* Mg5HgS4Se2 (P3m1), -4.5% biaxial strain in the (11-20) plane: MACE-MPA-0 (machine-learned potential) cell volume per atom 24 Å^3/atom
* H4GeNCl3 (R3): rev-vdW-DF2 (remark: doubtful: it relaxed to a cell whose proportions differ from the given one's by over 8%) strong-absorption onset (α = 10 μm⁻¹) 2.558 eV, reflectance (589 nm) 17.70 %, index of refraction at 589 nm 2.447, Im(ñ) at 589 nm 0.103, index of refraction at 193 nm 1.755, Im(ñ) at 193 nm 0.867
* BiSbSe2Te (R-3m): DFT (LDA) calculated bandgap energy 0.5 eV [expt.: BiSbSe2Te (alloy, R-3m): band gap = 0.26 eV (5 K, onset of infrared transmittance)]
* ZrRuSi (P21/m): DFT-r2SCAN minimum pair distance r_min around Ru sites 2.372 Å
* PbTeWO6 (P3): DFT-r2SCAN (remark: doubtful: two programs disagree under PBEsol) mean nearest-neighbor separation 1.911 Å
* Ti5Mg2 (C2/m): WC density of states within about 0.2 eV of the Fermi energy 1.346 states/eV per atom
* CsTaCl6 (F-43m): WC calculated bandgap energy 2.9 eV
* TlAgMnSnI6 (R3): optPBE-vdW enthalpy of formation -0.7 eV/atom
* Ni2GaSnAl (Cm): HISS (remark: doubtful: it includes the strain energy of another functional's geometry) total energy with respect to the P2/m-ordered phase -13.70 meV per atom
* CdIn4P4S (R3m), +2% biaxial strain in the (0001) plane, other dimensions held: DFT-r2SCAN reciprocal of the direction-averaged inverse hole effective mass 0.184 m_e, total energy per atom referenced to zero strain 9.628 meV per atom, average in-plane stress (tensile positive) 2.960 GPa
* Si2H2Cl4 (P21/c): DFT-HSE06 calculated minimum direct energy gap 5.787 eV
* Na2Bi2O2SSe (Cmm2), Cmm2 order: DFT-PBEsol (remark: doubtful: it relaxed to a cell whose proportions differ from the given one's by over 8%) enthalpy of formation -1.0 eV/atom
* MgLi2SiTe4 (I-42m): PET-MAD-S 1.6 (machine-learned potential) C44 15.19 GPa, VRH Poisson's ratio 0.303, speed of sound (longitudinal, polycrystalline) 3.386 km s⁻¹, transverse acoustic velocity v_T in polycrystalline form 1.800 km s⁻¹, θ_D from the mean sound velocity 192.3 K
* HfMoSi2C4 (P3m1): HISS density of states within about 0.2 eV of the Fermi energy 0.136 states/eV per atom
* Cu2ZnSiSe4 (Pmn21), +2% biaxial strain in the (010) plane: r²SCANh calculated minimum direct energy gap 1.463 eV [expt.: unstrained Cu2ZnSiSe4 (wurtz-stannite, Pmn21): smallest direct gap = 2.35 eV (300 K)]
* Co4CuSe8 (F-43m), +0.5% biaxial strain in the (111) plane: PET-OMat-S (machine-learned potential) cell volume per atom 19 Å^3/atom
* FeNiAs (P-62m), spins parallel: WC total magnetic moment per atom 0.7 μB per atom
* Fe5Co2Ni (R3m): MEAM (force field) incompressibility 194 GPa
* LiNbS2 (P-6m2): DFT-r2SCAN enthalpy of formation -1.5 eV/atom
* HfCuSi (P63/mmc): DFT-PBEsol density of states within about 0.2 eV of the Fermi energy 0.349 states/eV per atom
* LaZnHfAs3 (P21/m), +1.2% uniaxial strain along [001]: DFT-r2SCAN largest La–ligand distance in the first coordination shell 3.270 Å, average Poisson strain -0.403 %
* CClN (I4mm), at 1.5 GPa: HSE06+D3 calculated bandgap energy 6.6 eV
* InCuTiCl6 (P312): vdW-DF-C09 (remark: doubtful: the gap is so narrow that the bands may be inverted) electron effective mass m* 2.19 m_e
* PtFe4Ni3 (C2), +4.5% uniaxial strain along [100]: PET-OMat-S (machine-learned potential) total energy per atom referenced to zero strain 13.53 meV per atom, uniaxial normal stress (compression negative) 7.241 GPa